Calculated properties

At the r2SCAN level, W3O8 (Cmmm) shows a ΔH$_f$ of -2.23 eV atom⁻¹. In the lab, W3O8 (monoclinic) shows a formation enthalpy of -2274 kJ/mol (298 K).
At the r²SCAN+U level, Ni$_7$O$_{48}$SnTa$_{16}$ (P-1, triclinic) shows a ΔH$_f$ of -2.77 eV atom⁻¹.
According to HSE06, zabuyelite (CLi$_2$O$_3$) has a mean atomic volume of 9.8 Å³ per atom. Measurements on CLi2O3 (C2/c) find a volume of 9.74 Å³/atom (diffraction).
At the r2SCAN level, a (0001) slab of rhombohedral In$_2$O$_3$ (remark: on (0001), O next to In, H to O) shows a H$_2$O dissociation barrier relative to the adsorbed molecule at the DFT level used of 0.15 eV, an energy of the H$_2$O splitting transition state in the functional used for this attempt of -0.78 eV and a dissociative adsorption energy of H$_2$O (adjacent fragments) with the functional used in this run of -1.09 eV.